formula  symmetry  functional  remark  result  experimental value
Sn3AlMn2Si3  Cmmm, orthorhombic  DFT-r2SCAN  -  largest atomic moment 0.41 μB; magnetisation 0.02 T; size of the spin polarisation at Fermi level 37 %  -
PdNiF4  P-1, triclinic  r2SCAN+U  -  largest atomic moment 1.72 μB; magnetisation 0.00 T; lead of parallel spins over the best other order -6 meV per magnetic atom  -
CoRuO5B  P-1, triclinic  r2SCAN+U  -  largest atomic moment 2.45 μB; magnetisation 0.00 T; lead of parallel spins over the best other order -169 meV per magnetic atom  -
chromium vanadate  Cmm2, orthorhombic  r2SCAN+U  -  largest atomic moment 2.32 μB; magnetisation 0.00 T; lead of parallel spins over the best other order -11.5 meV per magnetic atom  CrVO4 (Cmcm): ordered moment = 2.1 μB (for Cr, 4.2 K)
VO2  Pmma  r2SCAN+U  -  largest atomic moment 0.85 μB; magnetisation 0.39 T; lead of parallel spins over the best other order 5 meV per magnetic atom  -
Li24MnO15  P-1, triclinic  DFT-HSE06  -  largest atomic moment 2.63 μB; magnetisation 0.00 T; lead of parallel spins over the best other order -8 meV per magnetic atom  -
Cr3S4-type tricobalt tetraselenide  -  DFT-PBEsol  the magnetic order is undecided  largest atomic moment 0.21 μB; magnetisation 0.04 T; size of the spin polarisation at Fermi level 20 %; lead of parallel spins over the best other order 0.0 meV per magnetic atom  -
NiCO3·5H2O  P-1, triclinic  r2SCAN+rVV10  -  largest atomic moment 1.69 μB; magnetisation 0.00 T; lead of parallel spins over the best other order -1 meV per magnetic atom  -
CmCoGa  P-62m  DFT-r2SCAN  -  largest atomic moment 6.78 μB; magnetisation 1.43 T; size of the spin polarisation at Fermi level 35 %  -
vanadium monoxide  Pmmn, orthorhombic  DFT-r2SCAN  -  largest atomic moment 2.05 μB; magnetisation 0.00 T; lead of parallel spins over the best other order -455 meV per magnetic atom  -
Hf4La3N3  P3, trigonal  DFT-r2SCAN  -  largest atomic moment 0.23 μB; magnetisation 0.00 T; size of the spin polarisation at Fermi level 0.00 %; lead of parallel spins over the best other order -56 meV per magnetic atom  -
olivine-type CoMgSiO4  -  r2SCAN+U  -  largest atomic moment 2.62 μB; magnetisation 0.00 T; lead of parallel spins over the best other order -11 meV per magnetic atom  -
tungsten dinitride  P63/mmc, hexagonal  DFT-r2SCAN  -  largest atomic moment 0.45 μB; magnetisation 0.00 T; size of the spin polarisation at Fermi level 0.00 %; lead of parallel spins over the best other order -23.4 meV per magnetic atom  -
ReHgO3  P21/m, monoclinic  r2SCAN+rVV10  the magnetic order is undecided  largest atomic moment 0.15 μB; magnetisation 0.06 T; size of the spin polarisation at Fermi level 47 %  -
Sn2InCo  Cm, monoclinic  DFT-r2SCAN  -  largest atomic moment 0.90 μB; magnetisation 0.00 T; size of the spin polarisation at Fermi level 0.00 %; lead of parallel spins over the best other order -25 meV per magnetic atom  -
Al3MnMg2  R-3m, rhombohedral  DFT-r2SCAN  -  largest atomic moment 3.04 μB; magnetisation 0.00 T; size of the spin polarisation at Fermi level 0.00 %; lead of parallel spins over the best other order -83 meV per magnetic atom  -
nickel monocarbide  P-3m1, trigonal  r2SCAN+rVV10  the magnetic order is undecided  largest atomic moment 0.87 μB; magnetisation 0.46 T; size of the spin polarisation at Fermi level 72 %; lead of parallel spins over the best other order 0.0 meV per magnetic atom  -
Rh2MnLi2O5  P3m1, trigonal  r2SCAN+U  -  largest atomic moment 3.87 μB; magnetisation 0.00 T; lead of parallel spins over the best other order -203 meV per magnetic atom  -
CuPd3Ni2  P-3m1, trigonal  DFT-r2SCAN  -  largest atomic moment 1.06 μB; magnetisation 0.37 T; size of the spin polarisation at Fermi level 58 %; lead of parallel spins over the best other order 11 meV per magnetic atom  -
CoMgO3  Fddd, orthorhombic  r2SCAN+U  -  largest atomic moment 0.95 μB; magnetisation 0.00 T; lead of parallel spins over the best other order -7 meV per magnetic atom  -
AlMn3Er2  R-3m, rhombohedral  DFT-r2SCAN  4f moments left out  largest atomic moment 3.80 μB; magnetisation 0.00 T; size of the spin polarisation at Fermi level 0.00 %; lead of parallel spins over the best other order -149 meV per magnetic atom  -
ZnMo2O5  Immm  DFT-r2SCAN  -  largest atomic moment 0.41 μB; magnetisation 0.00 T; size of the spin polarisation at Fermi level 0.00 %; lead of parallel spins over the best other order -30 meV per magnetic atom  -
Nb3Cr2In  P63/mmc  DFT-r2SCAN  -  largest atomic moment 2.80 μB; magnetisation 0.00 T; size of the spin polarisation at Fermi level 0.00 %; lead of parallel spins over the best other order -42 meV per magnetic atom  -
Al2PtSc  P4/mmm, tetragonal  DFT-r2SCAN  the magnetic order is undecided  largest atomic moment 0.33 μB; magnetisation 0.00 T; size of the spin polarisation at Fermi level 0.00 %; lead of parallel spins over the best other order -1.3 meV per magnetic atom  -
WOsBiO7  P21, monoclinic  DFT-HSE06  the magnetic order is undecided  largest atomic moment 0.29 μB; magnetisation 0.00 T  -
lithium manganese(III) oxide  I41/a, tetragonal  r2SCANh  -  largest atomic moment 3.27 μB; magnetisation 0.00 T; lead of parallel spins over the best other order -31 meV per magnetic atom  LiMnO2 (Pmmn): ordered moment = 3.69 μB (for Mn, at 11 K, by neutron diffraction, on a powder)
InPd11Ni4  I4/mmm, tetragonal  DFT-r2SCAN  -  largest atomic moment 1.09 μB; magnetisation 0.32 T; size of the spin polarisation at Fermi level 59 %; lead of parallel spins over the best other order 10 meV per magnetic atom  -
Ru2BaO7  Ama2, orthorhombic  DFT-r2SCAN  the magnetic order is undecided  largest atomic moment 0.97 μB; magnetisation 0.17 T  -
Be8Fe4Ti  I4/mmm, tetragonal  DFT-r2SCAN  -  largest atomic moment 2.32 μB; magnetisation 0.73 T; size of the spin polarisation at Fermi level 1 %; lead of parallel spins over the best other order 39 meV per magnetic atom  -
ThMnFeGa2  I-4m2  DFT-r2SCAN  -  largest atomic moment 3.68 μB; magnetisation 0.15 T; size of the spin polarisation at Fermi level 55 %; lead of parallel spins over the best other order -70 meV per magnetic atom  -
RuVAs  P-62m, hexagonal  DFT-PBEsol  -  largest atomic moment 1.28 μB; magnetisation 0.00 T; size of the spin polarisation at Fermi level 0.00 %; lead of parallel spins over the best other order -15 meV per magnetic atom  -
Pt2MnAsF3  P4/nmm, tetragonal  r2SCAN+rVV10  the magnetic order is undecided  largest atomic moment 3.93 μB; magnetisation 0.46 T; size of the spin polarisation at Fermi level 16 %; lead of parallel spins over the best other order 0.0 meV per magnetic atom  -